optB88-vdW predicts that Rh$_3$Pd [I4/mmm] has a theoretical E$_g$ of 0.00 eV.
MACE-MPA-0 (machine-learned potential) gives MgSiO$_3$ [Ibam] an average volume per atom of 14.4 A^3/atom. In experiments on MgSiO3 (Pbca), the volume is 10.42 Å³/atom (diffraction).